First-principles data

Task: estimate the DFT-PBEsol result for NbVFe (Imma) (remark: without LO-TO splitting).
Answer: highest Γ-point phonon frequency 384 cm⁻¹

Q: What does DFT-PBEsol give for MgCaO₂ (Pmmn, orthorhombic) (remark: without LO-TO splitting)?
A: The highest Γ-point phonon frequency is 530 cm⁻¹.

Q: What does DFT-PBEsol give for Cs₂GeCl₅Br (I4mm, tetragonal) (+0.8% strain applied along the [110] axis) (remark: without LO-TO splitting)?
A: The highest Γ-point phonon frequency is 296 cm⁻¹.

In experiments on CuGaSe2 (I-42d), the highest zone-centre phonon is 257 cm⁻¹ (polarised infrared reflectivity).
Task: estimate the DFT-PBEsol result for chalcopyrite CuGaSe₂ (remark: without LO-TO splitting).
Answer: highest Γ-point phonon frequency 244 cm⁻¹

Q: What does DFT-PBEsol give for wurtz-stannite AgCd₂GaSe₄ (remark: without LO-TO splitting)?
A: The highest Γ-point phonon frequency is 241 cm⁻¹.

Task: estimate the DFT-PBEsol result for InAl₂Sb₃ (Imm2, orthorhombic) (remark: without LO-TO splitting).
Answer: highest Γ-point phonon frequency 307 cm⁻¹

Task: estimate the MACE-MPA-0 (machine-learned potential) result for Pb5SSeTe3 (R3m) (remark: doubtful: it relaxed to a cell whose proportions differ from the given one's by over 8%; without LO-TO splitting).
Answer: highest Γ-point phonon frequency 177 cm⁻¹

Task: estimate the DFT (LDA) result for Co₃Ge (Pm3̄m, cubic) (remark: doubtful; without LO-TO splitting).
Answer: highest Γ-point phonon frequency 302 cm⁻¹

Task: estimate the DFT-PBEsol result for TaNiAs (P6̄2m, hexagonal) (remark: without LO-TO splitting).
Answer: highest Γ-point phonon frequency 282 cm⁻¹

Q: What does DFT-r2SCAN give for ScGe (Cmcm, orthorhombic) (remark: without LO-TO splitting)?
A: The highest Γ-point phonon frequency is 264 cm⁻¹.

Q: What does PET-OMat-S (machine-learned potential) give for Ir₂CoCuAl₄ (C222, orthorhombic) (remark: without LO-TO splitting)?
A: The highest Γ-point phonon frequency is 484 cm⁻¹.

Task: estimate the DFT-r2SCAN result for Ir₅Rh₃ (P4/mmm, tetragonal) (remark: without LO-TO splitting).
Answer: highest Γ-point phonon frequency 215 cm⁻¹

Q: What does DFT-PBEsol give for BaCu₃O₄ (Cmmm, orthorhombic) (uniaxial [001] strain of +4.5%, laterally clamped) (remark: without LO-TO splitting)?
A: The highest Γ-point phonon frequency is 547 cm⁻¹.

Task: estimate the EAM (force field) result for TaW₄ (R3̄m, rhombohedral) ((112̄0) plane strained biaxially by +2%, remaining dimensions unchanged) (remark: without LO-TO splitting).
Answer: highest Γ-point phonon frequency 189 cm⁻¹

Q: What does CHGNet 0.3.0 (machine-learned potential) give for ScSi₂ (Cmcm, orthorhombic) (remark: doubtful: it relaxed to a cell whose proportions differ from the given one's by over 8%; without LO-TO splitting)?
A: The highest Γ-point phonon frequency is 405 cm⁻¹.

Experiment gives ScVO4 (I41/a) a highest zone-centre phonon of 826.1 cm⁻¹ (powder, Raman).
Q: What does DFT-PBEsol give for ScVO4 (P2/c) (remark: without LO-TO splitting)?
A: The highest Γ-point phonon frequency is 847 cm⁻¹.

Task: estimate the PET-OMat-S (machine-learned potential) result for NbW₂Mo₉ (Immm, orthorhombic) (remark: without LO-TO splitting).
Answer: highest Γ-point phonon frequency 256 cm⁻¹

Q: What does DFT-PBEsol give for PdAuAgIn (Pmmm, orthorhombic) (remark: without LO-TO splitting)?
A: The highest Γ-point phonon frequency is 171 cm⁻¹.

Q: What does DFT-PBEsol give for ordered HgS₀.₅Te₀.₅ (P4̄m2, tetragonal) (+1% biaxial strain parallel to (001)) (remark: without LO-TO splitting)?
A: The highest Γ-point phonon frequency is 209 cm⁻¹.

Task: estimate the DFT-r2SCAN result for Na₂GeMoN₄ (I4̄, tetragonal) (remark: without LO-TO splitting).
Answer: highest Γ-point phonon frequency 974 cm⁻¹

Q: What does DFT-PBEsol give for TiSi₃C₄ (Amm2, orthorhombic) (remark: without LO-TO splitting)?
A: The highest Γ-point phonon frequency is 804 cm⁻¹.

Task: estimate the DFT-r2SCAN result for NiCuSn4 (P4/mmm) (remark: without LO-TO splitting).
Answer: highest Γ-point phonon frequency 169 cm⁻¹

Task: estimate the HSE12s result for ordered Rb₀.₅Na₀.₅IO₃ (Pm, monoclinic) (remark: without LO-TO splitting).
Answer: highest Γ-point phonon frequency 864 cm⁻¹

Q: What does MACE-MPA-0 (machine-learned potential) give for Ta2NiAl3 (R-3m) (remark: without LO-TO splitting)?
A: The highest Γ-point phonon frequency is 482 cm⁻¹.